Simulation summary

According to r2SCAN, LiMnO2 (No. 122) has a formation energy of -2.00 eV per atom. In the lab, LiMnO2 (Pmmn) shows a formation enthalpy of -839.4 kJ/mol (powder, 300 K).

According to r2SCAN, anti-K2NiF4-type Ba4Bi2O has a formation energy of -1.70 eV per atom.

At the r2SCAN+rVV10 level, MnOCl2·2H2O (C2/m) shows a formation energy of -1.21 eV per atom.

At the r2SCAN+U+rVV10 level, Rb2LiMoCl6 (No. 225) shows a formation energy of -1.90 eV per atom.

According to r2SCAN, FeVO3 (P63/mmc) has a formation energy of -2.05 eV per atom.

According to PBE, LaPt3 (No. 221) has a formation energy of -0.82 eV per atom.

At the r2SCAN level, Cs3SrTlSn3 (P21/m) shows a formation energy of -0.40 eV per atom.

According to r2SCAN+rVV10, KC2N3 (No. 146) has a formation energy of -0.24 eV per atom.

According to r2SCAN, CsRbAgF6 (No. 8) has a formation energy of -2.02 eV per atom.

According to r2SCAN+rVV10, As2S (No. 11) has a formation energy of -0.04 eV per atom.

According to r2SCAN+rVV10, LiCuS (P4/nmm) has a formation energy of -0.81 eV per atom.

At the r2SCAN level, PuMo2O7 (No. 36) shows a formation energy of -2.46 eV per atom.

According to r2SCAN+U, Cr4O5(OH)3 (Pm) has a formation energy of -1.94 eV per atom.

At the r2SCAN+D4 level, SbAsBr5F3 (P-1) shows a formation energy of -1.15 eV per atom.

At the rev-vdW-DF2 level, ZrCl (No. 164) shows a formation energy of -1.39 eV per atom. Experimentally, ZrCl (R-3m) has a formation enthalpy of -63 kcal/mol, or -1.37 eV/atom (single crystal, 298.15 K).

According to HSE06, NaAgP2S6 (No. 5) has a formation energy of -0.43 eV per atom.

At the r2SCAN level, TiMn4ZnGa2 (I41/amd) shows a formation energy of -0.25 eV per atom.

At the r2SCAN+U level, LiHo4CoO8 (C2/m) shows a formation energy of -3.27 eV per atom.

According to r2SCAN, Cd4OF6 (No. 111) has a formation energy of -2.15 eV per atom.

At the PBEsol level, Ti6Sb2N (No. 164) shows a formation energy of -0.82 eV per atom.

According to PBE, La2Ni2SbP (No. 59) has a formation energy of -1.02 eV per atom.

At the r2SCAN+rVV10 level, Na8SnO6 (No. 148) shows a formation energy of -1.57 eV per atom.

According to r2SCAN, La3CoO (No. 164) has a formation energy of -1.14 eV per atom.

At the r2SCAN level, D019 Fe3Ga shows a formation energy of -0.09 eV per atom.

According to r2SCAN, PtBi2 (No. 157) has a formation energy of -0.22 eV per atom.

According to r2SCAN+rVV10, LaYSi2Te6 (No. 146) has a formation energy of -0.91 eV per atom.

According to r2SCAN+U, KMgFeF6 (No. 46) has a formation energy of -3.16 eV per atom.

According to r2SCAN+rVV10, Cu2InS3 (No. 9) (spin-restricted) has a formation energy of -0.53 eV per atom.

At the r2SCAN level, Au2InSn3 (Pn-3m) shows a formation energy of -0.11 eV per atom.

At the r2SCAN+rVV10 level, MoSbSe2 (No. 156) shows a formation energy of -0.46 eV per atom.

According to PBE, BaMg2 (P63/mmc) has a formation energy of -0.09 eV per atom. When it is measured, the formation enthalpy is -6.4 kJ/mol, or -0.022 eV/atom (MgZn2 type (C14), 298 K).

At the r2SCAN level, KTaO3 (R-3) shows a formation energy of -2.88 eV per atom. Experiment gives KTaO3 (perovskite, Pm-3m) a formation enthalpy of -1408 kJ/mol (powder, calorimetry).